Calculated properties

Compound & Space group & System & Functional & Remark & Calculated E_gap [eV] & experiment \\
\hline
Li2TiSiO5 & P4/nmm & +1.5% biaxial strain in the (001) plane & HSEsol & - & 5.07 & - \\
AgNi & P3m1 & - & LDA & - & 0.00 & - \\
ordered Sc0.5In0.5N & P4/mmm, No. 123 & - & r2SCAN & - & 0.98 & - \\
TiTaWSi6 & P2 & -1.5% uniaxial strain along [001] & PBEsol & - & 0.00 & - \\
IrRh intermetallic & P4/mmm, No. 123 & (001) biaxial strain, ε = -2.25% & LDA & - & 0.00 & - \\
ZnSiO3 & Ibam, No. 72 & - & PBE & - & 3.61 & - \\
ordered InP0.5As0.5 & Pmn21, No. 31 & - & LDA & doubtful: the gap is so narrow that the bands may be crossed or inverted & 0.06 & - \\
Ge2SbS2I3 & Cmcm, No. 63 & - & TASK & - & 1.42 & - \\
Pt10In2CTe & Pmmm & - & LDA (VWN) & - & 0.00 & - \\
calcium magnesium germanide CaMgGe & F-43m, No. 216 & - & PBE & - & 0.70 & - \\
monoclinic K2SnBr6 & - & (001) in-plane biaxial strain of -1.5%, no out-of-plane cell relaxation & HSE06@PBE & - & 2.81 & - \\
Ge2SbAsTe5 & P3m1, No. 156 & - & GLLB-SC & - & 0.32 & - \\
Ga2S2Se & P-3m1, No. 164 & - & HSE06+D3(BJ) & - & 0.00 & - \\
ZrSi3C2Ge2 & R3m, No. 160 & P = 8 GPa & BLYP & - & 0.00 & - \\
wurtzite AlN & P63mc & - & PBE+SOC & - & 4.19 & band gap = 6.28 eV (hexagonal, 0 K) \\
NiCu7In4 intermetallic & P-3m1, No. 164 & P = 8 GPa & LDA & - & 0.00 & - \\
Zn2SiMoO7 & Cm & - & HSE06 & - & 3.76 & - \\
LiGaAsCl & I212121, No. 24 & (010) biaxial strain, ε = +1% & HSE06@PBE & - & 1.91 & - \\
S & P3221, No. 154 & - & PBE0 & - & 3.76 & S (Fddd): band gap = 2.6 eV (300 K) \\
Ge3Si3N8 & Cc & - & HSE06@PBE & - & 4.63 & - \\
ordered Mg0.375Zn0.625O & Cm, No. 8 & - & PBEsol & - & 1.45 & - \\
platinum manganese selenide Pt2MnSe3 & P-3m1, No. 164 & with the lattice vectors of Pt2HgSe3 & PBEsol & - & 0.00 & - \\
zinc-blende GaSb & F-43m & at 4 GPa & HSE06@PBE & - & 0.94 & GaSb (F-43m) at ambient pressure: band gap = 0.67 eV \\
ordered MoS1.5Se0.5 & P3m1, No. 156 & uniaxial strain ∥ [1-100]: -0.5% & GW (G0W0@PBE) & doubtful & 1.13 & MoS1.5Se0.5 (alloy, P63/mmc): optical gap = 1.79 eV (1 layer, photoluminescence) \\